Calculated properties

compound & symmetry & case & experiment & functional & remark & result \\
\hline
aluminum gallium nitride AlGa$_2$N$_3$ & Cc & -0.5% uniaxial strain along [100] & - & DFT-PBEsol & - & hole mass (harmonic mean over directions) 0.557 m_e; energy relative to the unstrained cell 0.267 meV/atom; uniaxial stress, positive in tension -1.444 GPa \\
Ge$_2$O$_8$SiSn & Cmm2 & - & - & DFT (LDA) & - & hole mass (harmonic mean over directions) 1.350 m_e \\
orthorhombic InLiSe$_2$ & - & -1% biaxial strain in the (010) plane & - & PBEsol+D3 & - & hole mass (harmonic mean over directions) 0.473 m_e \\
tungsten sulfide WS$_2$ & P6$_3$/mmc & -0.75% uniaxial strain along [1-100] & WS2 (single-layer 2H, P63/mmc): hole mass = 0.45 m_e (monolayer, doped, 85 K, ARPES) & DFT (LDA) & - & hole mass (harmonic mean over directions) 0.640 m_e \\
LuScO3 & R3m & on the lattice of InScO3 & - & DFT-PBEsol & doubtful & hole mass (harmonic mean over directions) 0.856 m_e \\
Mg3ZnCd2S3Se3 & Cm & -3% uniaxial strain along [010] & - & DFT-PBE & - & hole mass (harmonic mean over directions) 0.417 m_e; energy relative to the unstrained cell 4.105 meV/atom; uniaxial stress, positive in tension -1.685 GPa \\
LiNbO3-type MgO$_3$Ti & R3c & - & - & PBE+U & - & hole mass (harmonic mean over directions) 1.931 m_e \\
barium calcium tin oxide BaCaSn$_2$O$_6$ & Pm & - & - & DFT-r2SCAN & doubtful & hole mass (harmonic mean over directions) 1.192 m_e \\
Pb2CaI6 & P3m1 & - & - & PBE+D3(BJ) & - & hole mass (harmonic mean over directions) 0.914 m_e \\
orthorhombic BaCl2 & Pnma & - & - & DFT-PBE & - & hole mass (harmonic mean over directions) 1.360 m_e \\
Te3MoO12 & P4/m & - & - & DFT-PBEsol & doubtful & hole mass (harmonic mean over directions) 1.589 m_e \\
BrClN$_2$Th$_2$ & P2$_1$/m & -1.5% biaxial strain in the (001) plane & - & DFT-r2SCAN & doubtful & hole mass (harmonic mean over directions) 1.150 m_e \\
N$_2$SiZn & R$\bar{3}$m & - & - & DFT-r2SCAN & - & hole mass (harmonic mean over directions) 0.667 m_e \\
SBr & Aea2 & - & - & DFT (LDA) & doubtful: it relaxed to a cell whose proportions differ from the given one's by over 8% & hole mass (harmonic mean over directions) 0.864 m_e \\
GeO$_6$Si$_2$ & C222 & - & - & DFT-PBE & doubtful & hole mass (harmonic mean over directions) 2.844 m_e \\
yttrium scandium aluminum nitride YScAlN$_3$ & Imm2 & - & - & rSCAN & - & hole mass (harmonic mean over directions) 0.400 m_e \\
α-Ga$_2$O$_3$ & R$\bar{3}$c & - & - & MS2 & - & hole mass (harmonic mean over directions) 1.356 m_e \\
ordered AlP$_{0.5}$As$_{0.5}$ & R3m & - & - & RPBE & - & hole mass (harmonic mean over directions) 0.284 m_e \\
potassium palladium carbide K$_2$PdC$_2$ & P$\bar{3}$m1 & - & - & DFT-PBEsol & doubtful & hole mass (harmonic mean over directions) 0.732 m_e \\
Ga4B3P7 & Cm & +3% uniaxial strain along [001], other dimensions held & - & DFT-PBE & - & hole mass (harmonic mean over directions) 0.273 m_e; energy relative to the unstrained cell 10.18 meV/atom; uniaxial stress, positive in tension 6.491 GPa \\
lithium bismuth niobium oxide Li$_2$BiNbO$_6$ & R$\bar{3}$ & on the lattice of Li2TaNbO6 & - & DFT-PBEsol & - & hole mass (harmonic mean over directions) 1.995 m_e \\
GaAsP2Se6 & P21 & - & - & DFT-r2SCAN & - & hole mass (harmonic mean over directions) 0.651 m_e \\
cesium rhenium selenide CsReSe$_4$ & I4$_1$/amd & - & - & DFT-PBE & - & hole mass (harmonic mean over directions) 0.725 m_e \\
barium zirconium lead oxide Ba$_2$ZrPbO$_6$ & P4/mmm & - & - & DFT-PBEsol & doubtful & hole mass (harmonic mean over directions) 0.826 m_e \\